Calculations on YScGa4N6 (Cm) (+1.2% biaxial strain in the (001) plane) with rev-vdW-DF2 yield an effective mass of electrons of 0.41 m_e.

With GGA-PBEsol, we obtain for Sc$_{7}$YN$_{8}$ (P2/m) an a-axis lattice constant of 5.536 angstrom, a unit-cell parameter b of 3.195 angstrom, a lattice parameter c of 10.60 angstrom, a volumetric mass density of 4.640 g/cm³, a nearest-neighbor distance averaged over all atoms of 2.235 angstrom and a conventional unit cell angle β of 100.0 deg.

Calculations on alpha-Cd$_{3}$TeO$_{6}$ (+3% biaxial strain in the (010) plane) with HSE06@PBE yield a computed band-gap energy of 1.9 eV.

With GGA-PBE, we obtain for Al2NP (P3m1) a ν (Hill average) of 0.284, a H$_{V}$ (empirical estimate) of 8.474 GPa, a longitudinal wave velocity of the polycrystalline aggregate of 8.310 km/s, a speed of sound (shear waves, polycrystal) of 4.564 km/s and an elastic Debye temperature θ$_{D}$ of 610.9 K.

Calculations on Ga$_{7}$P$_{3}$Sb$_{4}$ (R3m) (-1% uniaxial strain along [0001]) with PET-OMat-S (machine-learned potential) yield a strain energy of 0.914 meV per atom and a stress along the uniaxial loading direction (positive for tension) of -1.097 GPa.

With revPBE, we obtain for CrSeO$_{4}$ (C2/c) a computed band-gap energy of 0.2 eV.

With GGA-PBEsol, we obtain for Hf$_{2}$ZrPb$_{3}$O$_{9}$ (P4mm) an enthalpy of formation of -2.5 eV per atom.

Calculations on NbAlC$_{2}$ (P3m1) with SCAN yield a DOS within ~0.4 eV of E$_{F}$ of 0.133 states/eV per atom.

With GFN1-xTB (tight binding), we obtain for Pt (Fm-3m) a volume of 17 Å³/atom. As measured, Pt (Fm-3m) has a volume of 15.09 Å³/atom (diffraction).

Calculations on NbFePb$_{2}$O$_{6}$ (Amm2) with GGA-PBE yield a volumetric mass density of 8.183 g/cm³, a nearest-neighbor distance averaged over all atoms of 2.040 angstrom, an a-axis lattice constant of 8.214 angstrom, a unit-cell parameter b of 5.664 angstrom, a lattice parameter c of 5.750 angstrom and a mean distance between the lead site and the 12 closest atoms of 2.886 angstrom. As measured, PbNb0.5Fe0.5O3 (alloy, rhombohedral perovskite, R3m) has a density of 8.47 g/cm³ (ceramic, 298 K, X-ray density, X-ray diffraction).

With PET-OMAD-S (machine-learned potential), we obtain for Co$_{2}$Rh$_{2}$Ru$_{2}$TiTa (Pmmm) (+2.4% biaxial strain in the (001) plane) a strain energy of 17.11 meV per atom and a direction-averaged in-plane stress σ$_{ip}$ (positive for tension) of 8.332 GPa.

With LDA, we obtain for anatase TiO2 (I41/amd) (remark: doubtful: it includes the strain energy of another functional's geometry) an enthalpy of formation of -3.4 eV per atom. In experiments on it, the formation enthalpy is -218.1 kcal/mol (anatase, 298 K).